DFT results

According to r²SCAN, GaAlAsP (space group R3m, rhombohedral) has a net magnetization of 0.0 μB/atom.
According to scattering in proportion to the density of states in r²SCAN with spin-orbit coupling, InSbSe (space group Pbam) (temperature: 300, doping: 20) has a Seebeck coefficient α with DOS-proportional scattering at an n-type carrier density of 10²⁰ cm⁻³ and 300 K of 1 μV/K and a thermoelectric power for 10²⁰ holes/cm³ at 300 K in the DOS scattering model of 67 μV/K.
At the HSE level, CsY$_{3}$Cu$_{2}$Te$_{6}$ (space group C2/m, monoclinic) shows a calculated energy gap of 1.1 eV.
At the a learned potential (on structures that it relaxed and DFT didn't) level, NiMnSc$_{2}$O$_{6}$ (space group P2$_{1}$/c, monoclinic) (ion: O, by: vacancy, directions: 1) shows a diffusion barrier of oxygen vacancies along the easiest route, computed with a machine-learning force field (MLFF) of 0.98 eV.
According to r²SCAN+rVV10, La$_{3}$Cu$_{3}$Bi$_{4}$ (space group I-43d, cubic) has a net magnetization of 0.0 μB/atom.
Experimentally, TiS (R-3m) has a volume of 14.86 Å³/atom (diffraction). According to r²SCAN, TiS (space group P-6m2, hexagonal) has a mean atomic volume of 15 Å³/atom.
According to r²SCAN, Sc$_{3}$As$_{2}$ (space group Pnma, orthorhombic) has an E$_{form}$ of -1.3 eV atom⁻¹.
According to r²SCAN, FeGaAl (space group P4/nmm, tetragonal) has a crystallographic density D$_{x}$ of 6.48 g/cm³, a decomposition energy ΔE$_{d}$ (compound minus competing phases) of 86 meV/atom, an E$_{coh}$ per atom of 3.80 eV atom⁻¹ and a density of states at the Fermi energy of 0.03 per eV per atom.
At the the study of a defect (r²SCAN+rVV10, against HSE06's band edges) level, interstitial Cu in Sb2SiTe4 (space group R-3m) shows a defect formation energy for a midgap Fermi level, minimized over the allowed atomic chemical potentials of 0.81 eV and an interstitial E$_{f}$ at E$_{F}$ = E$_{g}$/2 (elemental chemical potential) of 0.71 eV.
According to the study of doping limits (r²SCAN+rVV10, against HSE06's band edges), AgCu$_{2}$SbSe$_{4}$ (space group I-42m, tetragonal) has a lowest Fermi level attainable by p-type doping, referenced to the VBM of -0.69 eV.
According to HSE, Na$_{2}$BaSi$_{2}$O$_{6}$ (space group P2$_{1}$, monoclinic) has a calculated E$_{g}$ (direct) of 6.16 eV.
According to a hydrogen-like model (on r²SCAN's band mass), Pt$_{\mathrm{Fe}}$ in frohbergite (FeTe$_{2}$) (remark: a hydrogen-like estimate) has a donor ionization energy ΔE$_{D}$ from the conduction band edge of 0.01 eV and an energy separation between the deepest defect level and the nearest band edge of 0.06 eV.
According to r²SCAN+U+rVV10, the PdV$_{2}$O$_{6}$(110) surface (space group P4$_{2}$/mnm, tetragonal) has a surface energy of 0.8 J/m2.
At the r²SCAN level, Ti$_{16}$Fe$_{15}$Bi (space group Fm-3m, cubic) shows a net magnetization of 0.3 μB/atom.
According to r²SCAN, the MgPtZn(130) surface (space group Cmcm, orthorhombic) has an electron work function of 4.2 eV.
At the r²SCAN level, BiPd$_{2}$Te$_{2}$ (space group P6$_{3}$/mmc, hexagonal) shows an E$_{form}$ of -0.3 eV atom⁻¹.